Simulation summary

ordered W0.25Mo0.75S1.5Se0.5 (Pmm2, orthorhombic) by HSE06@PBE -> theoretical smallest direct gap 1.770 eV
CdI2-type SnSe2 by PBEsol -> theoretical smallest direct gap 0.732 eV [experimental value: smallest direct gap = 1.62 eV (optical measurement)]
SnGe5Se2Te4 (Cm, monoclinic), -2% strain applied along the [001] axis by HSE06@PBE -> theoretical smallest direct gap 0.789 eV
Ba4CaZr5O15 (Cmmm) by r²SCAN0 -> theoretical smallest direct gap 5.970 eV
GeSi4C5 (I-4m2), -1.2% uniaxial strain along [110] by LDA -> theoretical smallest direct gap 1.591 eV
α-CsPbI3 (Pm-3m) by PBEsol -> theoretical smallest direct gap 1.419 eV
Ge3N4 (I-43d) by LDA -> theoretical smallest direct gap 2.064 eV
Li2GeWO6 (R-3, rhombohedral), (10-10) plane strained biaxially by +2.4% by LDA -> theoretical smallest direct gap 2.869 eV
TiSnS4 (P-3m1, trigonal), using the ZrSnS4 cell parameters by GW (G₀W₀@LDA) -> theoretical smallest direct gap 1.354 eV
h-BN (P6_3/mmc, hexagonal), (0001) plane strained biaxially by +0.75% by LDA -> theoretical smallest direct gap 3.334 eV [experimental value: BN (hexagonal layered, P63/mmc): smallest direct gap = 6.36 eV (film, 300 K, photocurrent excitation spectroscopy)]
Cd3HgTe4 (P-43m) by revTPSS -> theoretical smallest direct gap 0.612 eV [experimental value: Cd0.75Hg0.25Te (alloy, F-43m): optical gap = 1.15 eV (film, electrodeposited as x = 0.72, annealed at 300 C with Hg loss, optical absorption)]
WMoS2Se2 (P3m1), +4.5% biaxial strain in the (0001) plane by optB88-vdW -> theoretical smallest direct gap 1.043 eV [experimental value: WMoS2Se2 (alloy, P63/mmc): optical gap = 1.74 eV (nanostructure, UV-Vis absorbance)]
Na2Li2Se3O (P3m1, trigonal) by HSE06@PBE -> theoretical smallest direct gap 1.140 eV
HfSi2N4 (P2_1/m, monoclinic) by GFN1-xTB (tight binding) -> theoretical smallest direct gap 1.442 eV
ordered WSe1.5S0.5, atomically thin sheet by HSE06 -> theoretical smallest direct gap 2.253 eV
Li9P2N (R-3m, rhombohedral), (10-10) plane strained biaxially by -3% by PBEsol -> theoretical smallest direct gap 1.558 eV
ordered W0.5Mo0.5Se2 (P-6m2, hexagonal) by r²SCAN+rVV10 -> theoretical smallest direct gap 1.345 eV [experimental value: W0.5Mo0.5Se2 (alloy, P63/mmc): smallest direct gap = 1.6 eV (80 K, reflectance)]
ordered Sn0.5GeSi1.5N4 (Pm, monoclinic) by r²SCAN0 -> theoretical smallest direct gap 4.968 eV
BiAlS3 (P21/m) by PBE0@PBE -> theoretical smallest direct gap 2.777 eV
ordered In0.75Ga0.25Te0.25Se0.75 (P3m1, trigonal), at 2 GPa by LAK -> theoretical smallest direct gap 0.795 eV
CsInS3 (P2_1/c, monoclinic) by HSE06@PBE -> theoretical smallest direct gap 3.132 eV
cubic PbHfO3 (Pm-3m, cubic) by HSE06@PBE -> theoretical smallest direct gap 3.520 eV [experimental value: PbHfO3 (perovskite, Pbam): band gap = 3.4 eV (optical measurement)]
α-Si3N4 (P31c), -2.4% biaxial strain in the (0001) plane, other dimensions held by PBE0@PBE -> theoretical smallest direct gap 7.229 eV [experimental value: unstrained Si3N4 (P31c): optical gap = 5.6 eV (powder, diffuse reflectance edge)]
ordered MoSe1.25S0.75 (Cm, monoclinic), -1% strain applied along the [010] axis by HSE06@PBE -> theoretical smallest direct gap 1.836 eV